Simulation summary

## 3C-SiC [#216]
r²SCAN results
theoretical VBM–CBM gap: 1.74 eV
observed: band gap 2.3 eV (3C, indirect)

## γ-HAlO2 [#36], freestanding sheet, 3 layers
PBE+D3(BJ) results
theoretical VBM–CBM gap: 4.49 eV

## Cd5S3SeTe [#160], (11-20) face, 6.4 Å film
PBE results
theoretical VBM–CBM gap: 1.83 eV

## Ru, (0001) film, about 13 Å thick, with Fe for the outermost Ru
r²SCAN results
theoretical VBM–CBM gap: 0.00 eV

## Pb2ZrTiO6 [Amm2]
PBE results
theoretical VBM–CBM gap: 2.29 eV

## BaMgGe [#129], (100) face, 11.6 Å film
PBE results
theoretical VBM–CBM gap: 0.00 eV

## ThOSe [#129], (100) face, 10.0 Å film
r²SCAN results
theoretical VBM–CBM gap: 1.83 eV
observed: bulk ThOSe (P4/nmm): band gap 1.65 eV (single crystal, single-crystal optical absorption)

## Hg2ZnTeS2 [#44], (100) face, 8.6 Å film
r²SCAN+D3(BJ)-ATM results
theoretical VBM–CBM gap: 1.48 eV

## Ga4N3As [#25]
PBE results
theoretical VBM–CBM gap: 0.00 eV

## PbSnS2 [#38]
HSE06@PBE results
theoretical VBM–CBM gap: 1.07 eV
observed: PbSnS2 (Pnma): optical gap 1.05 eV

## Cd2Zn2SeTe3 [#160], (11-20) face, 11.1 Å film
r²SCAN+D3(BJ) results
theoretical VBM–CBM gap: 1.67 eV

## CdSnO3 [#12], (100) face, 11.6 Å film
HSE06@PBE results
theoretical VBM–CBM gap: 2.14 eV
observed: bulk CdSnO3 (perovskite): band gap 3.0 eV